compound, space group, system, lab value, theory, remark, result
orthorhombic Zr2SrBaO6, Pmm2, "-1.5% [010] uniaxial strain, lateral dimensions fixed", -, DFT-PBEsol, -, me* 0.77 m_e
BaPbSn2O6, P4/mmm, -, -, DFT-PBE, -, elastic modulus C33 255.8 GPa; elastic modulus C44 80.37 GPa; Poisson's ratio (Voigt–Reuss–Hill average) 0.253; longitudinal sound speed in the polycrystalline material 5.638 km s⁻¹; polycrystalline transverse sound velocity 3.243 km s⁻¹; θD^el 441.6 K
trigonal Cd5MgSe3Te3, P3m1, -, -, PBE+D3(BJ), doubtful: the cell isn't fully relaxed, hole eff. mass (directional harmonic avg.) 0.182 m_e
Na2OsO4, P-62m, -3.6% biaxial strain in the (0001) plane, -, DFT-PBE, doubtful: the gap is so narrow that the bands may be inverted, me* 8.12 m_e
monoclinic W4Ta2HfN7, C2/m, -, -, SevenNet-0 (machine-learned potential), -, heat of formation -0.66 eV atom⁻¹
monoclinic In2Ni3Sb2, C2/m, -, -, DFT-PBE, -, computed VBM–CBM gap 0.00 eV
CsCl-type PdMg, Pm-3m, +3% axial strain in the [001] direction, unstrained PdMg (Pm-3m): volume = 15.78 Å³/atom (diffraction), DFT-PBEsol, -, atomic volume 15.5 Å^3/atom
monoclinic GaInO3, Cm, "+2% [010] uniaxial strain, lateral dimensions fixed", -, DFT-PBE, -, ⟨dNN⟩ 1.970 Å; d_min(O–first shell) 1.901 Å; longest center-to-vertex distance in the O coordination polyhedron 2.256 Å
tetragonal SnZrSr2O6, P4/mmm, -, -, rigid-ion Morse (force field), -, atomic volume 14.0 Å^3/atom
tetragonal Bi4Au2YLu, P4mm, -, -, MACE-MPA-0 (machine-learned potential), -, atomic volume 26.8 Å^3/atom
tetragonal SnSiO4, P-421m, -, -, HSEsol, -, computed minimum direct band gap 3.871 eV
SnGe3O8, Immm, +1.6% uniaxial strain along [010], -, DFT-PBEsol, -, atomic volume 10.3 Å^3/atom
orthorhombic NbTa2Si6, C222, "(001)-plane biaxial strain: +2%, cell clamped out of plane", -, DFT-r2SCAN, -, DOS within ~0.2 eV of EF 0.309 states/eV per atom; strain energy 15.22 meV/atom; mean in-plane normal stress in the tension-positive convention 8.136 GPa
orthorhombic V3NbC2N2, Pmm2, -, -, DFT-PBEsol, -, heat of formation -0.76 eV atom⁻¹
orthorhombic GaBAsSb, Pmm2, -, -, PET-OMat-S (machine-learned potential), -, polycrystalline shear modulus in the Voigt-Reuss-Hill approximation 39.27 GPa; aggregate Young's modulus Y (VRH) 99.85 GPa
orthorhombic Sn2NTe, Pmm2, -, -, SevenNet-l3i5 (machine-learned potential), -, lowest optical-branch frequency at the BZ center (negative for an imaginary mode) -32.69 cm^-1
ZnSnCl6, R-3, -, -, DFT-PBE, -, elastic modulus C33 60.85 GPa; elastic modulus C44 15.96 GPa; Poisson's ratio (Voigt–Reuss–Hill average) 0.254; longitudinal sound speed in the polycrystalline material 3.552 km s⁻¹; polycrystalline transverse sound velocity 2.039 km s⁻¹; θD^el 232.3 K
hexagonal LiKS2, P63/mmc, -, -, DFT-PBEsol, -, heat of formation -0.79 eV atom⁻¹
tetragonal CuIr, P4/mmm, -, -, MACE-MPA-0 (machine-learned potential), -, polycrystalline shear modulus in the Voigt-Reuss-Hill approximation 65.58 GPa; aggregate Young's modulus Y (VRH) 178.8 GPa; elastic modulus C11 356.0 GPa; elastic modulus C12 175.5 GPa; elastic modulus C13 186.0 GPa; elastic modulus C33 219.1 GPa
monoclinic Hg3ZnS4, Cm, -, -, PET-OMAD-S (machine-learned potential), without LO-TO splitting, highest optical phonon frequency at Γ 302 cm^-1
orthorhombic RuSe2 (ruthenium diselenide), Pnnm, -1.6% axial strain in the [010] direction, -, DFT-PBEsol, -, longest center-to-vertex distance in the Ru coordination polyhedron 2.454 Å; average strain perpendicular to the loading direction 0.342 %
SbFeSe3, R3, -1.6% uniaxial strain along [11-20], -, DFT-PBEsol, -, atomic volume 22.0 Å^3/atom
In5Cl9, R-3c, -, -, vdW-DF2, -, computed VBM–CBM gap 2.71 eV
ScGaN2, R-3m, -, -, revPBE, -, me* 0.52 m_e
trigonal GaInScN3, P3m1, under biaxial strain of -1.6% in the (10-10) plane, -, DFT-HSE06, -, computed VBM–CBM gap 2.93 eV
hexagonal Co4NbTa, P-6m2, alternating spin-up and spin-down (11-20) planes, -, DFT-PBE, -, atomic volume 12.6 Å^3/atom
cubic Mn2Y2O7, Fd-3m, "-2.25% [001] uniaxial strain, lateral dimensions fixed", -, DFT-PBEsol, -, maximum local spin moment 2.454 Bohr magnetons; strain energy 6.460 meV/atom; tension-positive uniaxial stress -8.375 GPa
rhombohedral Cr3NiNa2O8, R-3m, -, -, PBE+U, -, a 6.014 Å; c-axis lattice parameter 15.41 Å
trigonal In6SbAs5, P3m1, -2% axial strain in the [0001] direction, -, DFT-r2SCAN, -, atomic volume 29.3 Å^3/atom
hexagonal VTa2N3, P-6, -, -, optB88-vdW, doubtful: it includes the strain energy of another functional's geometry, heat of formation -1.46 eV atom⁻¹
Au4InAg, R3, +1% biaxial strain in the (0001) plane, -, SevenNet-l3i5 (machine-learned potential), -, atomic volume 18.8 Å^3/atom
trigonal TaTiTe4, P-3m1, "-4.5% [11-20] uniaxial strain, lateral dimensions fixed", -, PBE+D3(BJ), -, DOS within ~0.2 eV of EF 0.615 states/eV per atom; strain energy 19.54 meV/atom; tension-positive uniaxial stress -5.399 GPa